DFT results

monoclinic IrHgSe4 in P2/m, monoclinic by GGA-PBEsol => mean distance from the Se site to its 3 nearest neighbours 2.544 Å
orthorhombic Li2HgSiS2Se2 in Fmm2, orthorhombic by r2SCAN0 => calculated band gap 3.16 eV
rhombohedral TaRuCu3Pt in R3m, rhombohedral by GGA-PBEsol => volume 13.4 Å³ per atom
hexagonal BaF2 by TPSSh => calculated band gap 7.24 eV; vs observed: BaF2 (Fm-3m): band gap 10.5 eV
tetragonal Mg4TaAg5 in P4/mmm, tetragonal by PET-OMat-S (machine-learned potential) => elastic constant C44 57.29 GPa, Poisson's ratio (Hill average) 0.340, longitudinal speed of sound in a polycrystal 3.850 km/s, transverse speed of sound in a polycrystal 1.897 km/s, elastic Debye temperature 241.1 K
trigonal ordered Zn0.25Cd0.75S0.25Te0.75 in P3m1, trigonal by GGA-PBEsol => volume 30.1 Å³ per atom
HfZrTi2Ni4Si4 in Cm, +0.8% uniaxial strain along [100] by PET-OMAD-S (machine-learned potential) (remark: doubtful: it relaxed to a cell whose proportions differ from the given one's by over 8%) => volume 14.3 Å³ per atom
CdI2-type TiTe2 by rev-vdW-DF2 => formation energy -0.72 eV per atom; vs observed: formation enthalpy -50.9 kcal/mol
NiRhF6 in P-3 by PET-OMat-S (machine-learned potential) => volume 12.5 Å³ per atom
tetragonal MnCo4Ga3 in P4/mmm, tetragonal by PET-OMat-S (machine-learned potential) (remark: without LO-TO splitting) => highest zone-center phonon 292 cm⁻¹
triclinic Co2Cu2In2BiSb in P1, triclinic, P1-ordered, unlike-pair fraction 67% by SevenNet-l3i5 (machine-learned potential) => formation energy 0.06 eV per atom
hexagonal close-packed Al by LDA => volume 15.8 Å³ per atom; vs observed: Al (Fm-3m): volume 16.60 Å³/atom (diffraction)
trigonal Y9Al3SO2 in P-3m1, trigonal, ε_[0001] = +1.5%, uniaxial by r²SCAN => lattice constant a 6.830 Å, lattice constant c 8.529 Å, density 4.554 g/cm³, mean distance to the nearest neighbour 2.592 Å, shortest distance from Al to its first shell of neighbours 3.415 Å, longest distance from Al to its first shell of neighbours 3.507 Å
trigonal ErAlSi2 in P-3m1, trigonal by PET-OMat-S (machine-learned potential) => bulk modulus 81 GPa
monoclinic Ta2Se3 in P21/m, monoclinic by optB86b-vdW => density of states within about 0.2 eV of the Fermi level 0.435 states/eV per atom
tetragonal LiGaS2 in I-42d, tetragonal by GGA-PBEsol => electron effective mass 0.33 electron masses